Calculated properties

GaAl3O6 (R-3) was studied in G0W0 from r²SCAN, where its bandgap calculated with G0W0 equals 8.19 eV. As measured, GaAl3O6 (alloy, R-3c) has a band gap of 7.88 eV (film, XPS energy-loss onset).